A thin film exposing the (110) face of ZrPd<sub>2</sub>In (about 9 Å thick, with Mg for the outermost In) was studied in r2SCAN, where its E<sub>vac</sub> − E<sub>F</sub> equals 3.85 eV.

A neutral missing In atom in In<sub>2</sub>PBi [I-42d] (32-atom cell) was studied in HSE06, where its calculated highest occupied to lowest unoccupied eigenvalue gap equals 0.000 eV.

Within HISS, the (0001) surface of Co3Ga2Al2 [R-3m] (6.4 Å film) is found to have a calculated band gap E<sub>g</sub> of 0.00 eV.

Ag<sub>5</sub>Cu<sub>4</sub>(10-11) surface [P-3m1] (9.5 Å film) was studied in SevenNet-0 (machine-learned potential), where its surface energy equals 0.87 J m-2.

Within optB88-vdW, a neutral Ge vacancy (5-fold site) in LaIr2Ge2 [P4/nmm] (30-atom cell, from the pure elements) (remark: doubtful: it includes the strain energy of another functional's geometry) is found to have an E<sub>f</sub> of 2.97 eV.

Within PBEsol+DMFT, Rh8AlGa7 [R3] is found to have a maximum long-time d-shell magnetic moment in the paramagnetic phase of 0.053 Bohr magnetons, a maximum equal-time d-shell moment of 1.179 Bohr magnetons and a quasiparticle mass enhancement factor m*/m<sub>b</sub> of 1.108.

A Re-on-Mn substitution in Hf<sub>2</sub>MnB<sub>2</sub> [P4/mbm] (1 in 6) was studied in PET-OMat-S (machine-learned potential), where its substitutional energy equals -0.41 eV.

Within r2SCAN+SOC, Hf2MoZn2 [Cmmm] (remark: doubtful: it includes the strain energy of another functional's geometry) is found to have a formation energy from the elements of -0.14 eV atom⁻¹.

Bi<sub>3</sub>SbSe<sub>3</sub>Te<sub>3</sub> [Cm] was studied in mBEEF, where its calculated widest band gap in the vicinity of the Fermi level equals 0.507 eV and its calculated highest occupied to lowest unoccupied eigenvalue gap equals 0.507 eV.

A sheet of TiTe2 [P63mc] (4 layers) was studied in r2SCAN+D3(BJ), where its E<sub>vac</sub> − E<sub>F</sub> equals 4.98 eV. As measured, TiTe2 (1T-CdI2 type, P-3m1) has a work function of 5.5 eV ((001) face, very-low-energy electron diffraction).

Within r2SCAN, neutral antisite Zn on the Au sublattice in RuAuZn<sub>2</sub> [P4/mmm] (32-atom cell) is found to have an electronic density of states near the Fermi level (within about 0.4 eV) of 0.362 states/eV per atom.

A neutral missing Rb atom in Rb<sub>2</sub>KPdF<sub>6</sub> [I4/m] (30-atom cell, from the pure elements) was studied in r2SCAN, where its E<sub>f</sub> equals 3.85 eV.

L12 FePd<sub>3</sub> was studied in r2SCAN, where its unit cell dimension a equals 3.861 Å. Experimentally, it has a = 3.851 Å (cP4, L1_2 type).

A Co-on-Cu substitution in Y<sub>2</sub>CuTe [P2<sub>1</sub>/m] (1 in 8) was studied in PBEsol, where its electronic density of states near the Fermi level (within about 0.4 eV) equals 0.712 states/eV per atom.

Within SevenNet-l3i5 (machine-learned potential), the neutral K self-interstitial in CsK<sub>2</sub>CdF<sub>5</sub> [Immm] (36-atom cell, from the pure elements) is found to have an E<sub>f</sub> of -1.32 eV.

Within HSE06, La<sub>3</sub>FeC<sub>3</sub>(010) surface [Cmcm] (10.6 Å film) (remark: doubtful) is found to have an E<sub>vac</sub> − E<sub>F</sub> of 2.30 eV.